First-principles data

PET-OMat-S (machine-learned potential) run on Ga6PSb3As2 [C2] finished: ΔE_f = -0.2 eV/atom
HSE06 hybrid DFT run on AuCo2Sc4, (0001) slab, ~14 Å thick, indexed on the ordered crystal's axes finished: work function φ = 2.8 eV
HSE06 hybrid DFT run on HgNaSe [C2/m] finished: conduction-band effective mass = 0.23 m₀
DD-RSH-CAM run on tetragonal TiZn2O4, zinc-site tin (6-fold site), substituted fraction x = 1/8 (remark: doubtful: a hybrid seldom loses a moment, so this one has probably kept a false state from its start) finished: calculated widest DOS gap near the Fermi level E_F = 2.518 eV, calculated energy of the lowest unoccupied state relative to the highest occupied state = 2.518 eV, total magnetization of the cell = 0.000 μ_B, largest local spin magnetic moment μ_spin = 0.774 μ_B [experiment: undoped TiZn2O4 (cubic inverse spinel, Fd-3m): optical gap = 3.44 eV (direct Tauc plot, phase assigned within multiphase powder, diffuse reflectance Tauc plot)]
DFT (PBEsol) run on Ni5Rh4, (100) slab, ≈8-Å-thick layer, film plane {110} in the underlying cubic frame finished: work function φ = 4.5 eV
r2SCAN meta-GGA run on AlCuF6 [R-3] finished: calculated band gap = 1.9 eV
r2SCAN meta-GGA run on CuPd2Ca2 [Immm], neutral palladium monovacancy, calculated in a cell of 30 atoms finished: mean outward displacement of first-shell atoms from the defect site = 0.000 Å, maximum host-atom displacement Δr_max = 0.034 Å
GFN1-xTB (tight binding) run on cubic BAs [F-43m], arsenic-site bismuth, substituted fraction x = 1/27 finished: calculated widest DOS gap near the Fermi level E_F = 1.156 eV, calculated energy of the lowest unoccupied state relative to the highest occupied state = 1.156 eV [experiment: undoped BAs (cubic (zinc blende), F-43m): band gap = 1.82 eV (single crystal, 300 K, UV-visible absorption)]